Calculated properties

crystal  space group  case  observed  theory  result
orthorhombic MgHg<sub>2</sub>Se<sub>3</sub>  Imm2, no. 44  -  -  HSE06, with r2SCAN's spin-orbit correction  calculated bandgap of the PV cell absorber 0.85 eV
orthorhombic NiIrO<sub>4</sub>  Cmmm, no. 65  -  -  PBEsol+DMFT at 600 K, paramagnetic  mass renormalisation factor within DMFT 2.23; DMFT-calculated electronic heat capacity coefficient per f.u. 33.3 mJ/(mol K²); instantaneous local moment from dynamical mean-field theory 1.535 Bohr magnetons; long-lived local magnetic moment (DMFT) 1.00 Bohr magnetons; DMFT spectral gap in the paramagnetic state 0.0 eV
orthorhombic VNiGe  Pnma, no. 62  -  -  DFT-r2SCAN  compression modulus 156 GPa
trigonal BaZnO<sub>2</sub>  P3<sub>1</sub>21, no. 152  -  -  DFT-r2SCAN  ρ 5.79 g/cm^3; formation energy ΔE<sub>cp</sub> relative to the most competing phases -11 meV per atom; cohesive energy (E<sub>coh</sub>) 4.54 eV per atom
CsCl-type RhZn  -  -  -  DFT-r2SCAN  net spin moment 0.0 μ_B/atom
cubic Mn<sub>2</sub>Co<sub>21</sub>B<sub>6</sub>  Fm-3m, no. 225  -  -  DFT-r2SCAN  compression modulus 201 GPa
hexagonal LiBC  P6<sub>3</sub>/mmc, no. 194  -  -  DFT-HSE06  net spin moment 0.0 μ_B/atom
rhombohedral TlDyS<sub>2</sub>  R-3m, no. 166  -  -  r2SCAN+rVV10  ΔH<sub>f</sub> -1.7 eV per atom
tetragonal Co<sub>4</sub>Zn<sub>3</sub>(001) surface  I4/mmm, no. 139  -  -  DFT-r2SCAN  surface energy σ 1.0 J/m²
CuAl2-type Zr<sub>2</sub>Ni  -  -  formation enthalpy = -112 kJ/mol (powder, calorimetry)  DFT-r2SCAN  ΔH<sub>f</sub> -0.3 eV per atom
ScNb2O6  P21/c  -  -  DFT-r2SCAN  ρ 5.08 g/cm^3; formation energy ΔE<sub>cp</sub> relative to the most competing phases 46 meV per atom; cohesive energy (E<sub>coh</sub>) 6.90 eV per atom; density of states at the Fermi energy 0.33 per eV per atom
beta-SnSe  -  -  SnSe (Pnma): cohesive energy = 619 kJ/mol (heats of formation)  AFQMC on cohesion (with the RPA's size correction)  cohesive energy from auxiliary-field quantum Monte Carlo 3.492 eV per atom; ratio of the correlation contribution to the total cohesive energy 59 %
orthorhombic Sr<sub>2</sub>Si  -  -  -  DFT-HSE06  net spin moment 0.0 μ_B/atom
rhombohedral Li<sub>4</sub>AgF<sub>5</sub>  R-3m, no. 166  -  -  DFT-r2SCAN  ρ 4.20 g/cm^3; formation energy ΔE<sub>cp</sub> relative to the most competing phases 16 meV per atom; cohesive energy (E<sub>coh</sub>) 4.11 eV per atom
monoclinic As<sub>2</sub>TeSe<sub>2</sub>  C2/m, no. 12  -  As2TeSe2 (amorphous): optical gap = 1.01 eV (optical absorption edge)  G0W0 with spin-orbit coupling  calculated energy gap 0.7 eV
rhombohedral Fe<sub>6</sub>Co(11-26) surface  R-3m, no. 166  -  -  DFT-r2SCAN  WF 3.9 eV
tetragonal Fe<sub>2</sub>Zn<sub>3</sub>  I4/mmm, no. 139  -  -  DFT-r2SCAN  cell volume per atom 13 Å³ per atom
CsCl-type CaPd  -  -  -  DFT-r2SCAN  compression modulus 61 GPa
rhombohedral Mg<sub>3</sub>Al<sub>2</sub>Se<sub>6</sub>  R-3m, no. 166  -  -  r2SCAN+rVV10  compression modulus 43 GPa
monoclinic ScHf<sub>5</sub>N<sub>5</sub>(20-1) surface  C2/m, no. 12  -  -  DFT-r2SCAN  surface energy σ 1.7 J/m²
HfV3O9  C2  double counting: following, bands: r2scan, kelvin: 600  -  r2SCAN+DMFT at 600 K  share of a single magnetic ion species in the poorer gap edge's states by dynamical mean field theory (DMFT) 18 %
cubic Sr<sub>2</sub>Rh(211) surface  Fm-3m, no. 225  -  -  DFT-r2SCAN  surface energy σ 0.4 J/m²
orthorhombic Mn<sub>2</sub>CoAl<sub>2</sub>B<sub>2</sub>(101) surface  Cmmm, no. 65  -  -  DFT-r2SCAN  surface energy σ 2.1 J/m²
orthorhombic CaCl<sub>2</sub>  Pbcn, no. 60  -  -  DFT-r2SCAN  compression modulus 32 GPa